Simulation summary

According to B3LYP, CuAlF4 (P-43m) (at 2 GPa) has a calculated VBM–CBM gap of 2.56 eV. At the PBEsol level, Ir4Zn3In3 (P2/m, No. 10) (at the lattice parameters of Ir4In3Pb3) shows an electronic density of states near the Fermi level (within about 0.2 eV) of 0.506 states/eV per atom. At the PBEsol level, Au8InSn2 (C2/m) (-1.5% biaxial strain in the (001) plane) shows a volume per atom of 18.6 Å3/atom. According to EAM (force field), Ni2Fe2Co2Pd (Pm, No. 6) (Pm-ordered, unlike-pair fraction 42%) has a volume per atom of 11.8 Å3/atom. At the TASK level, Mg3ZnAl2P2N8 (P1, No. 1) shows a calculated VBM–CBM gap of 4.74 eV. At the r2SCAN+SOC level, PbSnO3 (Fd-3m, No. 227) (P = 6 GPa) shows a volume per atom of 14.4 Å3/atom. As measured, PbSnO3 (Fd-3m) at ambient pressure has a volume of 15.39 Å³/atom (diffraction). According to PBEsol, TiNi6Pb (P4/mmm, No. 123) has a lowest zone-center optical phonon frequency (negative if imaginary) of 97.66 cm⁻¹. According to PBEsol, 1T-PdSe2 has a volume per atom of 19.2 Å3/atom. In the lab, PdSe2 (Pbca) shows a volume of 21.20 Å³/atom (diffraction).